With DFT-PBEsol, we obtain for Pd3Ni3GeSi2 (space group #6) a formation energy of -0.6 eV atom⁻¹.

Calculations on InGaTe2 (space group #160) with PBE+D3(BJ) yield a ρ_calc of 5.625 g/cc, a mean NN distance of 2.697 angstrom, a length of lattice vector a of 4.197 angstrom, a unit-cell edge length c of 25.53 angstrom and a ⟨dNN⟩ (Te site, 3-fold coordination) of 2.775 angstrom.

Calculations on zinc tantalate (space group #12) (pressurized to 5 GPa) with DFT-PBEsol yield a length of lattice vector a of 9.712 angstrom, a lattice parameter b of 3.743 angstrom, a unit-cell edge length c of 6.394 angstrom, a ρ_calc of 8.225 g/cc, a mean NN distance of 1.871 angstrom and a d_min(Zn–first shell) of 1.914 angstrom.

Calculations on Al3P2As (space group #156) with revPBE+D3(BJ) yield a calculated lowest direct band-gap energy E_dir of 2.523 eV.

Calculations on TiAlO3 (space group #155) with SevenNet-0 (machine-learned potential) yield a G_Hill of 96.08 GPa, an isotropic Young's modulus in the Voigt–Reuss–Hill (VRH) scheme of 248.8 GPa, a second-order elastic constant C11 of 332.6 GPa, a second-order elastic constant C12 of 145.9 GPa, a second-order elastic constant C13 of 134.2 GPa and a second-order elastic constant C33 of 326.3 GPa.

With DFT (r2SCAN), we obtain for LaHfNO2 (space group #51) (pressurized to 6 GPa) a mh* (harmonic average over directions) of 0.627 m0.

With DFT (LDA), we obtain for GeSi3O8 (space group C2/m) (+1% uniaxial strain along [001]) a calculated bandgap energy of 4.1 eV.

In the lab, unstrained CoNi3 (alloy, Fm-3m) shows an ordered moment of 1.9 μB (for Co, neutron diffuse scattering). With DFT (LDA), we obtain for CoNi3 (space group #139) (uniaxial strain ε = +1% along [001]) a near-Fermi-level density of states (DOS, window half-width ≈ 0.2 eV) of 1.298 states/eV per atom, a mean magnitude of the group velocity on the Fermi surface of 2.533 10⁵ m/s, a spin polarization ratio near the Fermi energy of -73.01 % and a largest local spin magnetic moment μ_spin of 1.627 Bohr magnetons.

Calculations on Ta3Nb3C2N4 (space group #8) (+1% (001) biaxial strain) with DFT-PBEsol yield a longest center-to-vertex distance in the C coordination polyhedron of 2.239 angstrom and a strain along the (001) plane normal of -0.734 %.

With HSE06@PBE, we obtain for Al3GaP4 (space group #215) (uniaxial strain ε = -1.5% along [001]) a calculated bandgap energy of 2.2 eV.

Calculations on NiMn (space group #123) with LAK yield a magnetization M of 0.0 Bohr magnetons per atom.

Experimentally, WN (P-6m2) has a = 2.893, c = 2.826 Å (simple hexagonal, 298 K) and a density of 15940 kg/m³ (hexagonal). With DFT-PBE, we obtain for δ-WN (space group P-6m2) a length of lattice vector a of 2.866 angstrom, a unit-cell edge length c of 2.900 angstrom, a ρ_calc of 15.92 g/cc and a mean NN distance of 2.200 angstrom.

With SevenNet-l3i5 (machine-learned potential), we obtain for Al2AsSb (space group #115) (+3% (001) biaxial strain) an energy difference ΔE with respect to the unstrained lattice of 10.44 meV atom⁻¹ and an average in-plane stress (tensile positive) of 2.010 GPa.

Calculations on vacancy-ordered double perovskite cesium hexachloroplumbate(IV) (space group #225) (pressurized to 6 GPa) with hybrid DFT (HSE06) yield a calculated bandgap energy of 1.9 eV.

With PBE0@PBE, we obtain for AgAuO (space group #67) (uniaxial strain ε = +2.4% along [100]) a calculated lowest direct band-gap energy E_dir of 2.445 eV.

With DFT (LDA), we obtain for fluorite-type nickel disilicide (uniaxial strain ε = -1.6% along [001]) (remark: without LO-TO splitting) an ω_max(Γ) of 353 cm^-1.